Calculated properties

Task: estimate the DD-PBE0 result for C2H5N3S3 in Cc, #9.
Answer: calculated smallest direct gap 3.548 eV

Task: estimate the evGW0@PBEsol result for La2TaNbO8 in P2, #3 (+1.5% [100]/[010] shear strain).
Answer: calculated smallest direct gap 6.054 eV

Task: estimate the r2SCAN0 result for SrAuO2 in C2/m, #12 (uniaxial strain ε = -1% along [010]).
Answer: calculated smallest direct gap 4.046 eV

Q: What does r2SCAN0 give for In2GaSe2S in P3m1, #156 (+3.6% [1-100]/[0001] shear strain)?
A: The calculated smallest direct gap is 2.170 eV.

Task: estimate the MS1 result for LaCN2F in Cmcm, #63.
Answer: calculated smallest direct gap 3.082 eV

Task: estimate the HSE06+D3(BJ) result for C10H8I2N2Pt in C2/c.
Answer: calculated smallest direct gap 2.538 eV

Task: estimate the EV93 result for Sc3Y2Ga2N7 in R3m, #160 (-1.2% biaxial strain parallel to (0001)).
Answer: calculated smallest direct gap 1.129 eV

Task: estimate the HSE06 result for CO2 in P4_2/mnm, #136 (at 6 GPa).
Answer: calculated smallest direct gap 9.114 eV

Q: What does HSE06 give for In3Al2BP6 in P3m1 (at 4.5 GPa)?
A: The calculated smallest direct gap is 0.632 eV.

Task: estimate the r²SCAN result for HfTiO4 in P-42_1m, #113.
Answer: calculated smallest direct gap 2.796 eV

Q: What does HSE06 give for Au2Al2SeS3 in C2 (on the lattice of Ag2Al2SeS3)?
A: The calculated smallest direct gap is 3.091 eV and the orientationally averaged effective hole mass (harmonic average) is 0.646 m0.

Task: estimate the r2SCAN+rVV10 result for C3H6N10O3 in P1, #1 (at 2 GPa).
Answer: calculated smallest direct gap 1.643 eV

Task: estimate the HSE06 result for In3GaPAs3 in P3m1 (+1.5% biaxial strain in the (0001) plane).
Answer: calculated smallest direct gap 0.486 eV

Q: What does r²SCAN give for Al5GaP5As in Pmm2, #25 (+2.25% [001]/[010] shear strain)?
A: The calculated smallest direct gap is 1.759 eV.

Q: What does LDA give for LiAgCrO4 in I-4, #82?
A: The calculated smallest direct gap is 1.736 eV.

Task: estimate the HSE06 result for Au4B4TeSSe6 in P1, #1.
Answer: calculated smallest direct gap 1.774 eV

Task: estimate the HSE06 result for wurtzite CdS in P63mc (-0.5% uniaxial strain along [1-100]).
Answer: calculated smallest direct gap 2.184 eV, orientationally averaged effective hole mass (harmonic average) 0.405 m0, strain energy 0.161 meV per atom and stress along the uniaxial loading direction (positive for tension) -0.270 GPa
When unstrained CdS (P63mc) is measured, the hole mass is 0.8 m_e (density-of-states). When unstrained CdS (wurtzite, P63mc) is measured, the band gap is 2.5 eV.

Task: estimate the WC result for Sc3In2Ga2N7 in R3m, #160.
Answer: calculated smallest direct gap 1.972 eV

Q: What does AM05 give for CsCdCoH6 in P312 (at 6 GPa)?
A: The calculated smallest direct gap is 1.829 eV.

Q: What does GLLB-SC give for K2CdSnI6 in R3, #146 (+2% biaxial strain parallel to (0001))?
A: The calculated smallest direct gap is 2.438 eV.

Task: estimate the HSE06 result for SrNb2O6 in P-31m, #162 (biaxially strained by -2.4% in the (0001) plane, cell otherwise fixed).
Answer: calculated smallest direct gap 5.491 eV and direction-averaged in-plane stress σip (positive for tension) -9.967 GPa
As measured, unstrained SrNb2O6 (P21/c) has a band gap of 4.18 eV (powder, UV-vis diffuse reflectance absorption edge).

Task: estimate the HSE06+D3 result for SbCl5 in P6_3/mmc, #194.
Answer: calculated smallest direct gap 3.167 eV

Task: estimate the LDA result for C6H10INO2 in P-1, #2.
Answer: calculated smallest direct gap 3.500 eV

Q: What does HSE06 give for In5GaAlN7 in R3m, #160 (uniaxially strained by -1.5% along [0001], zero transverse strain)?
A: The calculated smallest direct gap is 1.847 eV.